Calculated properties

Task: estimate the PET-MAD-S 1.6 (machine-learned potential) result for tetragonal KNaGa$_{3}$ (space group I4/mmm).
Answer: bulk modulus B$_{0}$ 31 GPa

Task: estimate the r2SCAN result for the neutral copper vacancy (5-fold site) in tetragonal SrCu$_{2}$Sb$_{2}$ (space group P4/nmm) (periodic cell with 30 atoms).
Answer: mean outward relaxation of the nearest neighbours around the defect -0.041 angstrom and maximum host-atom displacement Δr$_{max}$ 0.082 angstrom

Task: estimate the LDA result for Hf3TaNb2N6 (space group P3m1).
Answer: DOS near E$_{F}$ (about ±0.4 eV) 0.298 states/eV per atom

Q: What does PBE give for a film, in (001) orientation, of Fe$_{2}$NiO$_{3}$ (thickness t ≈ 13 Å)?
A: The lattice parameter a is 2.981 angstrom, the mean NN distance is 2.084 angstrom and the geometric thickness (center to center of the outermost atoms) is 11.13 angstrom.

Task: estimate the PBE result for the (110) surface of FeCoPt2 (space group Pmmm) (4.4 Å film) (remark: doubtful: the reference from which the result counts may be unsound).
Answer: specific surface energy 1.11 J/m^2

Task: estimate the PBE result for the (110) surface of orthorhombic SrAg$_{2}$ (space group Imma) (slab thickness = 8.2 Å).
Answer: specific surface energy 0.69 J/m^2

Q: What does AM05 give for triclinic KNaLi$_{6}$Pb$_{2}$O$_{8}$ (space group P1)?
A: The CBM effective mass is 0.44 m0.

Task: estimate the r2SCAN+rVV10 result for a sheet of 3R-WS2 (space group R3m) (3 layers) (remark: doubtful).
Answer: ionisation energy 5.34 eV
In the lab, WS2 (R3m) shows an ionisation energy of 5.74 eV (film, 1 layer).

Task: estimate the HSE06@PBE result for rhombohedral Li$_{2}$TaNbO$_{6}$ (space group R$\bar{3}$) (remark: doubtful: the cells may differ in a second way, such as a distortion that only some of them made, so their differences needn't come from the stated change).
Answer: calculated band gap 4.81 eV

Q: What does HSE06@PBE give for the (111) surface of cubic SrF$_{2}$ (space group Fm$\bar{3}$m) (slab thickness = 6.6 Å)?
A: The calculated band gap is 8.38 eV.

Q: What does PBEsol give for the neutral niobium vacancy in hexagonal NbWS$_{2}$Se$_{2}$ (space group P$\bar{6}$m2) (periodic cell with 24 atoms) (remark: doubtful)?
A: The DOS near E$_{F}$ (about ±0.4 eV) is 0.238 states/eV per atom.

Task: estimate the PBEsol result for monoclinic ordered Zr$_{0.5}$Ti$_{0.5}$O$_{2}$ (space group C2/m).
Answer: lattice parameter a 10.86 angstrom, unit-cell parameter b 3.885 angstrom and c-axis lattice parameter 7.769 angstrom

Q: What does PBEsol give for the (11-20) surface of Sc3InN4 (space group R-3m) (6.4 Å film)?
A: The ionisation energy is 4.02 eV.

Task: estimate the PBE result for a neutral O vacancy (4-fold site) in beta-Mn2V2O7 (space group C2/m) (33-atom cell).
Answer: net μ$_{spin}$ per cell 32 μ_B and highest spin magnetic moment among all atomic sites 3.808 μ_B

Q: What does MACE-MPA-0 (machine-learned potential) give for Cu2SeSO8 (space group Amm2, orthorhombic)?
A: The highest phonon frequency at q = 0 for the cell used in the calculation is 982.4 cm-1.

Task: estimate the PBE result for Sr substituting for K in KNO3 (space group R3m) (1 in 7) (remark: doubtful).
Answer: net μ$_{spin}$ per cell 0.469 μ_B and highest spin magnetic moment among all atomic sites 0.044 μ_B

Task: estimate the rev-vdW-DF2 result for the neutral magnesium vacancy in beta-MgCl$_{2}$ (Cl-rich case, periodic cell with 27 atoms).
Answer: defect formation enthalpy ΔH$_{f}$ 1.67 eV

Task: estimate the revPBE result for the (001) surface of orthorhombic CdSb (space group Pbca) (slab thickness = 4.3 Å).
Answer: conduction band minimum below the vacuum level 3.29 eV

Task: estimate the PBEsol result for the (110) surface of BaSrBiCl (space group P4/mmm) (6.6 Å film).
Answer: mean NN distance 3.205 angstrom, vertical distance between the film's topmost and bottommost nuclei 3.922 angstrom and minimum interatomic distance 3.083 angstrom

Task: estimate the r2SCAN result for As substituting for Se (site 7 of 7) in Nb2W2SSe7 (space group Pm) (1 in 14).
Answer: DOS near E$_{F}$ (about ±0.4 eV) 0.402 states/eV per atom

Task: estimate the AM05 result for trigonal ScGaAlN$_{3}$ (space group P3m1).
Answer: calculated E$_{g}$ (direct) 1.964 eV

Q: What does PBE give for orthorhombic TiWTa$_{2}$Ge$_{4}$Si$_{4}$ (space group C222) (remark: doubtful: it includes the strain energy of another functional's geometry)?
A: The formation energy is -0.25 eV/atom.

Task: estimate the r2SCAN result for the (110) surface of tetragonal TiTaRu$_{2}$ (space group P4/mmm) (slab thickness = 8.7 Å).
Answer: E$_{vac}$ − E$_{F}$ 4.65 eV

Q: What does LDA give for a film, in (010) orientation, of Ta$_{2}$O$_{5}$ (ca. 13 Å thick, outermost oxygen exchanged for selenium) (remark: doubtful)?
A: The DOS near E$_{F}$ (about ±0.2 eV) is 0.402 states/eV per atom.

Q: What does HSE06 give for an isolated sheet of tetradymite-type Sb$_{2}$SeTe$_{2}$ (1-layer)?
A: The calculated band gap is 0.99 eV.
Experiment gives bulk Sb2SeTe2 (R-3m) a band gap of 0.34 eV (296 K, optical transmission).

Q: What does HSE06@PBE give for the (010) surface of PbSn2O3 (space group P21/m) (3.9 Å film)?
A: The conduction band minimum below the vacuum level is 3.16 eV.

Task: estimate the HSE06 result for a sheet of Mo4Se3STe4 (remark: doubtful).
Answer: ionisation energy 5.10 eV

Task: estimate the SevenNet-0 (machine-learned potential) result for Al substituting for Ge in Ti2SiGe (space group Pmmm) (under -1.2% of biaxial strain in the (100) plane (on the ordered crystal's own axes), 1 in 8).
Answer: substitution energy E$_{sub}$ -0.61 eV

Task: estimate the r2SCAN+D3(BJ) result for a sheet of Mo3S4Se2 (remark: doubtful).
Answer: ionisation energy 5.66 eV

Task: estimate the LDA result for the (10$\bar{1}$0) surface of trigonal Ta$_{2}$NbC$_{3}$ (space group P$\bar{3}$m1) (slab thickness = 10.9 Å).
Answer: DOS near E$_{F}$ (about ±0.2 eV) 0.404 states/eV per atom

Q: What does r2SCAN give for the (100) surface of tetragonal SrScSi$_{4}$ (space group I$\bar{4}$m2) (slab thickness = 4.2 Å)?
A: The calculated band gap is 0.00 eV.

Task: estimate the LDA result for the (110) surface of cubic AuCdSb (space group F$\bar{4}$3m) (slab thickness = 4.7 Å).
Answer: E$_{vac}$ − E$_{F}$ 4.30 eV